According to r2SCAN+D4, BiO2 (C2/c, no. 15) has a density of 9.47 g/cm³ and an energy above competing phases of -10 meV/atom.

At the PET-MAD, by classical dynamics level, Na3AlF6 (Fm-3m, no. 225) (element: Na, temperature: 800, vacancies: 2) shows a log10 of Na's tracer diffusion coefficient (or its upper limit) at 800 K with 2% of its sites empty, in dynamics under a universal potential of -6.39 cm²/s, a log10 of Na's ionic conductivity (or its upper limit) at 800 K with 2% of its sites empty, in dynamics under a universal potential of -1.50 S/cm and an activation energy of Na's diffusion with 2% of its sites empty, in dynamics under a universal potential of 0.35 eV.

At the r2SCAN+U level, infinite-layer SrFeO2 (P4/mmm, no. 123) shows a bulk modulus of 116 GPa.

According to PBE, LaGd2FeC (Pnma, no. 62) has a net moment of 2.80 μB per atom.

At the r2SCAN+D4 level, Rh2TeBr4Cl (P-1, no. 2) shows a net moment of 0.00 μB per atom.

According to r2SCAN, Co8FeS8 (Fm-3m) (remark: the magnetic order is undecided) has a largest atomic moment of 0.17 μB, a magnetisation of 0.05 T, a size of the spin polarisation at Fermi level of 30 % and a lead of parallel spins over the best other order of 2 meV per magnetic atom.

At the PBE level, Nb5Pt6Sn6 (Cm, no. 8) shows an energy of formation of -0.49 eV per atom.

At the r2SCAN level, YBO3 (C2221, no. 20) shows a density of 5.08 g/cm³, an energy above competing phases of 144 meV/atom and a cohesive energy of 7.00 eV/atom.

At the HSE06 level, Li3NbS4 (P-43m) shows a calculated band gap of 3.76 eV.

At the HSE06 level, double perovskite Ca3TeO6 shows a calculated least direct gap of 5.74 eV.

According to r2SCAN, Li2MnNi4Ga3 (R-3m, no. 166) has a density of 7.09 g/cm³, a cohesive energy of 3.64 eV/atom and a states at Fermi level of 0.352 per eV per atom.

At the r2SCAN+U level, CrTcO4 (I41md, no. 109) (remark: the magnetic order is undecided) shows a largest atomic moment of 2.30 μB, a magnetisation of 0.19 T, a size of the spin polarisation at Fermi level of 99 % and a lead of parallel spins over the best other order of -10 meV per magnetic atom.

At the PBE level, LiSrTe2 (P4/nmm, no. 129) shows a density of 4.88 g/cm³, an energy above competing phases of 76 meV/atom, a cohesive energy of 3.20 eV/atom and a states at Fermi level of 0.13 per eV per atom.

According to r2SCAN+rVV10, PdGeF6 (R-3, no. 148) has a calculated least direct gap of 2.58 eV.

According to r2SCAN, CsCdBr3 (P63/mmc, no. 194) has an energy of formation of -1.50 eV per atom. Measurements on it find a formation enthalpy of -743 kJ/mol (powder, 298.1 K, solution calorimetry).

At the r2SCAN+rVV10 level, LiAgGa2Te4 (I-4) shows a volume of 29.8 Å³ per atom.

According to r2SCAN+U+rVV10, YMnO3 (P21/m, no. 11) has a volume of 11.1 Å³ per atom. Experimentally, YMnO3 (P63cm) has a volume of 12.41 Å³/atom (293 K, diffraction).

According to r2SCAN, Na2MnCl4 (Pbam, no. 55) has a net moment of 0.00 μB per atom.

At the r2SCAN level, Ta2CAs (P63/mmc, no. 194) shows a density of 13.18 g/cm³, an energy above competing phases of 70 meV/atom, a cohesive energy of 7.20 eV/atom and a states at Fermi level of 0.59 per eV per atom.

At the r2SCAN level, K2BN2 (I4/mmm) shows an energy of formation of -0.40 eV per atom.

At the r2SCAN level, PbS (P21/m) shows a density of 3.45 g/cm³, an energy above competing phases of 130 meV/atom and a cohesive energy of 3.42 eV/atom. Experiment gives PbS (Fm-3m) a cohesive energy of 570 kJ/mol (heats of formation). Experiment gives PbS (cubic, Fm-3m) a density of 7.5973 g/cm³.

At the r2SCAN level, Mg4Sb2S (I-4m2, no. 119) shows a volume of 26.7 Å³ per atom.

According to r2SCAN, SrCaSi2N4 (P21, no. 4) has a density of 3.97 g/cm³ and a cohesive energy of 5.41 eV/atom.

According to r2SCAN, Li4BaI5 (P4/nmm, no. 129) has a calculated least direct gap of 0.83 eV.